How well do first-principles methods describe PbIn2S4 (Pnma)?

### Volume
| source | value | notes |
|---|---|---|
| r2SCAN+rVV10 | 22.2 Å³/atom | calculated |
| r2SCAN | 22.59 Å³/atom | calculated |
| lab | 22.13 Å³/atom | diffraction |